First-principles data

At the HSE level, triclinic ferrous tungstate [P-1] shows a HSE06 Young's modulus of 154 GPa, a HSE06 shear modulus G of 58 GPa, a HSE06 bulk modulus of 143 GPa and a specific Young's modulus of 20.6 GPa cm³/g. When FeWO4 (P2/c) is measured, the bulk modulus is 136 GPa (powder, high-pressure XRD to 20 GPa). According to r²SCAN, tetragonal MnFeIn₂ [P4/mmm] has a ΔEf of 0.09 eV atom⁻¹. At the r²SCAN level, cubic BaTcO₃ [Pm-3m] shows a total magnetic moment per atom of 0.00 μB per atom. According to HSE, monoclinic CoC₄H₂O₄·3H₂O [Cc] has a theoretical minimum direct energy gap of 4.02 eV. At the r²SCAN level, the (103) facet of tetragonal RbIn₄ [I4/mmm] shows a WF of 3.56 eV. According to r²SCAN, the (100) surface of Sr4Nb5O15 [C2/m] has a surface energy σ of 1.43 J/m^2. At the r²SCAN level, β1-NiZn [P4/mmm] shows a bulk modulus of 171 GPa. At the r²SCAN level, triclinic Li₂Ca₄Si₄O₁₃ [P-1] shows a cell volume per atom of 12.3 Å³ per atom. At the r²SCAN level, the (21-30) surface of Sr3IrN3 [P63/m] shows a surface energy σ of 0.67 J/m^2. According to r²SCAN+rVV10, CuMgInTe3 [I-42d] has a theoretical band-gap energy of 0.92 eV. At the r²SCAN+rVV10 level, cubic Pd₂AgBi [Fm-3m] shows a total magnetic moment per atom of 0.00 μB per atom. At the r²SCAN+U level, La11V12O36 [P1] shows a total magnetic moment per atom of 0.00 μB per atom.